Calculated properties

CsPdBr₃ (C2/m, monoclinic)
functional: PBEsol
calculated band gap: 1.25 eV

BiSb₃Si₂O₁₀ (P1, triclinic)
functional: GW (G₀W₀@PBEsol)
calculated band gap: 3.83 eV

Zr₃Te (Pm3̄n, cubic), using the Ti₃Te cell parameters
functional: PBEsol
calculated band gap: 0.00 eV

α-cadmium diphosphide, [010] axis strained uniaxially by -1%
functional: evGW0@r²SCAN
calculated band gap: 2.18 eV
observed: unstrained CdP2 (phase not stated): band gap 1.93 eV (approximate)

Mg₄ZnS₃Se₂ (R3m, rhombohedral)
functional: r²SCAN+SOC
calculated band gap: 2.69 eV

ordered Sn₀.₁₂₅Ge₀.₁₂₅Si₀.₇₅ (R3, rhombohedral)
functional: HSE06
calculated band gap: 0.00 eV

Ca2AuAs (Fm-3m)
functional: M11-L
calculated band gap: 0.75 eV

SrCaPt₃Zn (R3m, rhombohedral), [11̄00] axis strained uniaxially by +0.75%
functional: r²SCAN+SOC
calculated band gap: 0.00 eV

indium tantalate (I4₁/a, tetragonal)
functional: GW (G₀W₀@HSE06)
calculated band gap: 4.41 eV

LaTaAs (P4/nmm, tetragonal), using the LaZrAs cell parameters
functional: HSE06
calculated band gap: 0.00 eV

Y₃PdIn₂ (P3̄m1, trigonal)
functional: WC
calculated band gap: 0.00 eV

NbCu₅ (F4̄3m, cubic), using the ZrCu₅ cell parameters
functional: HSE06
calculated band gap: 0.00 eV

OsAlO₄ (P2₁/c, monoclinic)
functional: HSEsol
remark: doubtful
calculated band gap: 0.63 eV

AgCr2BiCl8 (I422)
functional: PBEsol+DMFT
remark: not the ground state
calculated band gap: 2.56 eV

CsInCl3 (Fm-3m)
functional: B1WC
calculated band gap: 2.06 eV
observed: CsInCl3 (charge-ordered distorted double perovskite, I4/m): optical gap 3.0 eV (300 K, optical absorbance)

Ca₄SnTe₅ (I4/mmm, tetragonal)
functional: r2SCAN
calculated band gap: 0.88 eV

Sn₂TaNbO₇ (Cm, monoclinic)
functional: DD-RSH-CAM
calculated band gap: 3.01 eV

Ru₂Al₃ (I4/mmm, tetragonal), [100] axis strained uniaxially by -1%
functional: PBEsol+DMFT
calculated band gap: 0.00 eV

ZnAlBO4 (I-4), at 12 GPa
functional: HSE06
calculated band gap: 6.48 eV

vanadium disulfide (P6₃/mmc, hexagonal)
functional: revTPSS
calculated band gap: 0.00 eV

zinc-blende SrO (F-43m)
functional: PBEsol
calculated band gap: 2.45 eV
observed: SrO (rock-salt, Fm-3m): band gap 5.9 eV

Ti₃Sn (Pm3̄m, cubic), biaxially strained by +1.6% in the (001) plane
functional: r2SCAN
calculated band gap: 0.00 eV

Ir₄Cu₅Pd (P2/m, monoclinic)
functional: LAK
calculated band gap: 0.00 eV

ordered HgSe₀.₇₅Te₀.₂₅ (Pmm2, orthorhombic)
functional: PBEsol
calculated band gap: 0.00 eV

Sr₂SnPbSi (Pm, monoclinic), biaxially strained by -1.2% in the (010) plane
functional: HSE06
calculated band gap: 0.00 eV

HfNb₂Si₂C₅ (R3m, rhombohedral)
functional: HSE06
calculated band gap: 0.00 eV

BaCu₄As₂ (Cmmm, orthorhombic), biaxially strained by +2.4% in the (100) plane
functional: HSE12s+SOC
calculated band gap: 0.00 eV

Au2HgSnSeTe3 (Cm)
functional: r2SCAN
calculated band gap: 0.00 eV

Ag₂Ga₂TeS₃ (C2, monoclinic)
functional: HSE06
calculated band gap: 1.89 eV

CaZn₅Te₆ (P3̄1m, trigonal)
functional: r2SCAN
calculated band gap: 0.00 eV

In₂Ga₂BAs₅ (I4̄m2, tetragonal), [110] axis strained uniaxially by +4.5%
functional: HISS
calculated band gap: 0.72 eV

KNaMg₂As₂ (P4mm, tetragonal)
functional: M06-HF
calculated band gap: 5.54 eV